hexagonal CsO (space group P6$_3$/mmc) by PBEsol -> calculated density 5.046 g/cm³, ⟨d$_{NN}$⟩ 2.283 angstrom, lattice parameter along the a axis 4.788 angstrom, cell length c 9.872 angstrom, Cs-site bond length averaged over the 6 nearest neighbours 3.059 angstrom; vs measured: CsO (Immm): density = 4.74 g/cm³ (powder, X-ray density)
half-Heusler TiNiSb by PBEsol -> calculated density 7.483 g/cm³, ⟨d$_{NN}$⟩ 2.543 angstrom, lattice parameter along the a axis 5.874 angstrom, Ti-site bond length averaged over the 4 nearest neighbours 2.543 angstrom; vs measured: a = 5.872 Å (diffraction)